{"compound": "triclinic TlNbI2Br4", "space_group": "P1, #1", "method": "r2SCAN+rVV10", "shear elastic modulus [GPa]": 4.1, "elastic modulus (E) [GPa]": 11.1}
{"compound": "hexagonal strontium oxide (SrO)", "space_group": "P63/mmc, #194", "method": "r2SCAN+rVV10", "bulk modulus B [GPa]": 96, "expt.": "SrO (Fm-3m): bulk modulus = 91 GPa (powder, high-pressure X-ray diffraction)"}
{"compound": "orthorhombic Sc2MoB5", "space_group": "Cmcm, #63", "method": "r²SCAN", "heat of formation [eV/atom]": -0.8}
{"compound": "tetragonal CsRbCdSnTe4", "space_group": "P-42c, #112", "method": "r2SCAN+rVV10", "cell volume per atom [Å3/atom]": 37}
{"compound": "rhombohedral TlSbSe2", "space_group": "R-3m, #166", "method": "r2SCAN+rVV10", "density [g/cm^3]": 7.13, "decomposition energy ΔEd (compound minus competing phases) [meV atom⁻¹]": 5, "atomization energy per atom [eV/atom]": 3.02}
{"compound": "tetragonal AgZn2AlTe4", "space_group": "I-42m, #121", "method": "r²SCAN", "net magnetization [Bohr magnetons per atom]": 0.0}
{"compound": "orthorhombic Nb4CN2", "space_group": "Cmmm, #65", "system": "spin-orbit: if heavy", "method": "linear response in r2SCAN", "electron-phonon coupling constant λ": 0.80}
{"compound": "hexagonal ZrTiB4", "space_group": "P6/mmm, #191", "system": "(10-12) face", "method": "r²SCAN", "γ_surf [J/m²]": 3.1}
{"compound": "hexagonal RbTaS2", "space_group": "P63/mmc, #194", "method": "r²SCAN", "bulk modulus B [GPa]": 80}
{"compound": "orthorhombic SrO3", "space_group": "Aea2, #41", "method": "G0W0 with spin-orbit coupling", "calculated energy band gap [eV]": 5.8}
{"compound": "GeS", "space_group": "Cmcm", "method": "rev-vdW-DF2", "cell volume per atom [Å3/atom]": 20, "expt.": "GeS (Pnma): volume = 20.54 Å³/atom (diffraction)"}
{"compound": "rhombohedral InSnBi", "space_group": "R3m, #160", "method": "isotropic Eliashberg theory in r2SCAN", "superconducting critical temperature Tc from the isotropic Eliashberg equations [K]": 7.2}
{"compound": "orthorhombic sodium selenate (Na2SeO4)", "space_group": "Cmcm, #63", "method": "HSE", "net magnetization [Bohr magnetons per atom]": 0.0}
{"compound": "tetragonal thallium dilead pentabromide (TlPb2Br5)", "space_group": "I4/mcm, #140", "system": "(102) face", "method": "r2SCAN+rVV10", "γ_surf [J/m²]": 0.3}
{"compound": "hexagonal Ti3Nb2C3N2", "space_group": "P63mc, #186", "system": "(20-27) face", "method": "r²SCAN", "γ_surf [J/m²]": 2.6}
{"compound": "monazite-type lanthanum chromate(V)", "method": "r2SCAN+U", "remark": "the magnetic order is undecided", "net magnetization [Bohr magnetons per atom]": 0.2}
{"compound": "CuAl3Sb2Te2", "space_group": "P-4m2", "method": "r²SCAN", "calculated energy band gap [eV]": 1.2}
{"compound": "orthorhombic La2ScO3", "space_group": "Immm, #71", "method": "GGA-PBEsol", "bulk modulus B [GPa]": 132}
{"compound": "K2LiVO4", "space_group": "P21/c", "system": "temperature: 300", "method": "r²SCAN", "lattice thermal conductivity along the most conductive direction at 300 K (BTE, r2SCAN) [W m⁻¹ K⁻¹]": 0.87, "Tr(κL)/3 of the isotopically pure material at 300 K (BTE, r2SCAN functional) [W m⁻¹ K⁻¹]": 0.79, "relative weight of four-phonon processes in the scattering of heat-conducting phonons at 300 K (r2SCAN Boltzmann transport) [%]": 27.0, "cutoff MFP giving half of the total lattice thermal conductivity at 300 K by the BTE with the r2SCAN meta-GGA [nm]": 2.4, "r2SCAN phonon thermal conductivity in the a direction at 300 K from Boltzmann transport theory [W m⁻¹ K⁻¹]": 0.86, "b-axis lattice thermal conductivity at 300 K from the Boltzmann transport equation with r2SCAN [W m⁻¹ K⁻¹]": 0.87}
{"compound": "Ga3AlSb2As2", "space_group": "P-4m2", "system": "carriers: holes", "method": "HSE", "minimum effective mass of holes over all directions at the HSE06 level [m0]": 0.18, "largest eigenvalue of the HSE06 hole effective mass tensor [m0]": 0.47, "assured valence-band density of states effective mass at the HSE06 level [m0]": 0.21, "p-type Fermi surface complexity factor calculated with the HSE06 hybrid functional": 0.9, "assured p-type complexity factor at the HSE06 level": 0.9, "minimum same-k energy spacing between the topmost valence band and the next near the valence band maximum in HSE06 [eV]": 0.15}
{"compound": "triclinic VMoO5F", "space_group": "P-1, #2", "method": "r2SCAN+U", "cell volume per atom [Å3/atom]": 13}
{"compound": "Li2Te", "space_group": "P63/mmc", "method": "r2SCAN+D4", "heat of formation [eV/atom]": -1.1, "expt.": "Li2Te (Fm-3m): formation enthalpy = -85 kcal/mol, or -1.23 eV/atom (298 K)"}
{"compound": "orthorhombic VB2O5", "space_group": "Amm2, #38", "method": "r2SCAN+U", "density [g/cm^3]": 3.06, "decomposition energy ΔEd (compound minus competing phases) [meV atom⁻¹]": 86}
{"compound": "monoclinic Cu2ZnSiSe3S", "space_group": "Cm, #8", "system": "(010) face", "method": "r²SCAN", "γ_surf [J/m²]": 0.6}